Simulation summary

formula	space group	system	observed	theory	remark	calculated band gap [eV]
Sc2Al	P63/mmc	-	-	DFT (PBE)	-	0.00
Hf₂Sn₃O₁₀	Cmmm	at the lattice parameters of Ti₂Sn₃O₁₀	-	HSE06 hybrid DFT	-	4.67
ZrRuSi	P-62m	at 12 GPa	ZrRuSi (Fe2P type, P-62m) at ambient pressure: band gap = 0 eV (a metal, no gap)	DFT (PBEsol)	-	0.00
ordered Mg₀.₅Zn₀.₅Se	P6₃mc	at a pressure of 2 GPa	-	DFT-LDA	-	1.70
A-type Y₂O₃	P-3m1	(10-10) biaxial strain, ε = -1%	unstrained Y2O3 (Ia-3): band gap = 5.6 eV (approximate value)	DFT (PBEsol)	-	4.12
ordered Si₂.₅Ge₀.₅P₄	Pm	+3% biaxial strain in (010), no Poisson relaxation	-	PBE+D3	-	0.00
La₂Zr₂O₇	Fd-3m	-3% uniaxial deformation along [110], cell otherwise fixed	-	HSE06@PBE	-	5.59
CdMnTe₂	Cm	-	CdMnTe2 (alloy, F-43m): band gap = 2.1 eV (293 K, optical absorption edge)	HSEsol	doubtful: the step to a band edge, which was taken from another method's bands, may not hold here	2.12
ordered HgS₀.₅Te₀.₅	P3m1	+2% biaxial strain in (0001), no Poisson relaxation	-	r²SCANh	doubtful: the k-mesh, or the interpolation on it, may be too coarse	0.27
CaCl2	-	sheet, +2.4% biaxial strain in its plane	-	r2SCAN meta-GGA	-	6.45
ordered Sn₀.₂Si₀.₃Ge₀.₅	Cm	-	-	r2SCAN meta-GGA	-	0.26
MnP-type PtGe	Pnma	+1% uniaxial strain along [010]	unstrained PtGe (Pnma): band gap = 0 eV (a metal, no gap)	r²SCAN+rVV10	-	0.00
HfSSe	P3m1	-	-	HSE06 hybrid DFT	-	1.24
Ta3Mo2C5	Immm	-	-	DFT (PBE)	-	0.00
Ba2CaOsO6	Fm-3m	at 3 GPa	-	LAK	-	0.00
In₄PAsSb₂	R3m	(0001) biaxial strain, ε = -0.5%	-	PBE+D3(BJ)	-	0.00